When V₂GeC MAX phase is calculated with revTPSS, the a is 2.977 Å and the c-axis length is 12.090 Å. In the lab, it shows a = 2.999, c = 12.242 Å (293 K, powder XRD).
When calcite (calcium carbonate) is calculated with r²SCAN+D4, the a is 4.994 Å and the c-axis length is 16.882 Å. Experimentally, it has a = 4.989, c = 17.08 Å (calcite, X-ray powder diffraction).
When Mn5Si3-type Zr₅Si₃ is calculated with vdW-DF2, the a is 8.116 Å and the c-axis length is 5.696 Å. Experimentally, Zr5Si3 (P63/mcm) has a = 7.87, c = 5.54 Å (Mn5Si3 type).
We ran rev-vdW-DF2 on RuSe2 (Pa-3) and found that its a is 5.978 Å. As measured, RuSe2 (Pa-3) has a = 5.933 Å (pyrite).
When titanium trisulfide (TiS₃) (#11) is calculated with revPBE, the a is 5.113 Å, the lattice constant b is 3.444 Å, the c-axis length is 11.344 Å and the crystallographic angle β is 90.36 degrees. When it is measured, a = 4.968, b = 3.401, c = 8.81 Å (295 K, powder X-ray diffraction, on the paper's own axes).
When monoclinic potassium hexafluoroyttrate is calculated with r²SCAN+rVV10, the a is 6.244 Å, the lattice constant b is 6.542 Å, the c-axis length is 10.684 Å and the crystallographic angle β is 124.03 degrees. Measurements on K3YF6 (P21/c) find a = 6.338, b = 6.543 Å (single crystal, single-crystal X-ray diffraction, on the paper's own axes).
When MnI2 (P-3m1) is calculated with HSEsol, the a is 4.105 Å and the c-axis length is 7.020 Å. In experiments on it, a = 4.16 Å.
We ran HSE06+D3 on NbS₂Cl₂ (#12) and found that its a is 6.168 Å, its lattice constant b is 10.979 Å, its c-axis length is 6.522 Å and its crystallographic angle β is 111.11 degrees. Experiment gives it a = 6.278, b = 11.091, c = 6.693 Å (crystal structure determination, on the paper's own axes).
We ran DFT (r2SCAN) on magnesium thiogallate (MgGa₂S₄) (#15) and found that its a is 12.861 Å, its lattice constant b is 22.630 Å, its c-axis length is 6.411 Å and its crystallographic angle β is 108.52 degrees.
We ran r²SCAN+rVV10 on L12 CrPt₃ (#221) and found that its a is 3.880 Å. In experiments on it, a = 3.874 Å (quoted Cr-Cr distance along the cube edge).
When tetrahydroxydiboron (H₄B₂O₄) (#14) is calculated with SCAN, the a is 7.316 Å, the lattice constant b is 7.606 Å, the c-axis length is 7.010 Å and the crystallographic angle β is 115.87 degrees.
We ran r²SCAN0 on mercuric sulfate (HgSO₄) (#31) and found that its a is 6.599 Å, its lattice constant b is 4.763 Å and its c-axis length is 4.812 Å. Experimentally, it has a = 6.581, b = 4.785, c = 4.821 Å (diffraction, on the paper's own axes).
We ran hybrid DFT (HSE06) on chalcopyrite silver aluminum selenide and found that its a is 6.005 Å and its c-axis length is 10.999 Å. In experiments on it, a = 5.968 Å.
When zinc-blende boron antimonide is calculated with PBE+D3, the a is 5.221 Å.
When orthorhombic barium orthosilicate is calculated with revPBE, the a is 7.610 Å, the lattice constant b is 5.925 Å and the c-axis length is 10.525 Å. As measured, it has a = 7.507, b = 5.811, c = 10.22 Å (powder XRD, on the paper's own axes).
When Li3NiCoMnO6 (C2) is calculated with optB88-vdW, the a is 4.983 Å, the lattice constant b is 8.628 Å, the c-axis length is 5.006 Å and the crystallographic angle β is 109.49 degrees.
We ran DFT (r2SCAN) on half-Heusler niobium iron antimonide and found that its a is 5.924 Å. In the lab, NbFeSb (F-43m) shows a = 5.949 Å (polycrystal, 95.1% dense, X-ray diffraction).
We ran revTPSS on silicon tetraiodide (SiI₄) (#205) (remark: it relaxed far from the starting structure) and found that its a is 14.134 Å. Measurements on it find a = 12.01 Å (cubic).
When ScSI (#59) is calculated with vdW-DF2, the a is 4.020 Å, the lattice constant b is 5.154 Å and the c-axis length is 9.304 Å.
When RuO2 (Pa-3) is calculated with vdW-DF3-opt2, the a is 4.847 Å. Experimentally, it has a = 4.859 Å (time-of-flight neutron powder diffraction).
We ran vdW-DF3-opt2 on spinel trinickel tetrasulfide and found that its a is 9.399 Å. As measured, it has a = 9.48 Å.
We ran r²SCANh on zhangpeishanite (barium fluorochloride) and found that its a is 4.401 Å and its c-axis length is 7.235 Å. When it is measured, a = 4.394 Å (PbFCl type).
When tetragonal potassium borohydride is calculated with LAK, the a is 4.635 Å and the c-axis length is 6.495 Å. As measured, it has a = 4.7, c = 6.598 Å (10 K, X-ray powder diffraction).
We ran rVV10 on brownmillerite dicalcium ferrite and found that its a is 5.496 Å, its lattice constant b is 14.824 Å and its c-axis length is 5.570 Å. Experimentally, Ca2Fe2O5 (Pnma) has a = 5.39, b = 14.68, c = 5.64 Å (diffraction, on the paper's own axes).
When ZrIr (#221) is calculated with BEEF-vdW, the a is 3.313 Å. In the lab, it shows a = 3.318 Å (B2).
We ran r²SCAN0 on 7M weberite calcium pyrotantalate and found that its a is 12.664 Å, its lattice constant b is 7.347 Å, its c-axis length is 42.335 Å and its crystallographic angle β is 95.72 degrees.
When Hg3AsS4Br (P63mc) is calculated with optB88-vdW, the a is 7.579 Å and the c-axis length is 9.339 Å. As measured, Hg3AsS4Br (P63mc) has a = 7.43, c = 9.364 Å (hexagonal).
When chalcopyrite copper aluminum disulfide is calculated with DFT-PBE, the a is 5.334 Å and the c-axis length is 10.558 Å. In experiments on it, a = 5.336, c = 10.444 Å (chalcopyrite).
When potassium metasilicate (K₂SiO₃) (#14) is calculated with vdW-DF3-opt2, the a is 6.251 Å, the lattice constant b is 12.725 Å, the c-axis length is 15.693 Å and the crystallographic angle β is 107.38 degrees.
We ran r²SCAN-L on cadmium thiogallate (CdGa₂S₄) and found that its a is 5.607 Å and its c-axis length is 10.203 Å. As measured, it has a = 5.577, c = 10.08 Å (defect chalcopyrite, 298 K).
When delta-titanium nitride is calculated with vdW-DF3-opt2, the a is 4.222 Å. When TiN (Fm-3m) is measured, a = 4.241 Å (NaCl type, 298 K, 50.0 at.% N).
When B20 PdGa is calculated with BLYP, the a is 5.097 Å. In the lab, it shows a = 4.88 Å (FeSi type (B20)).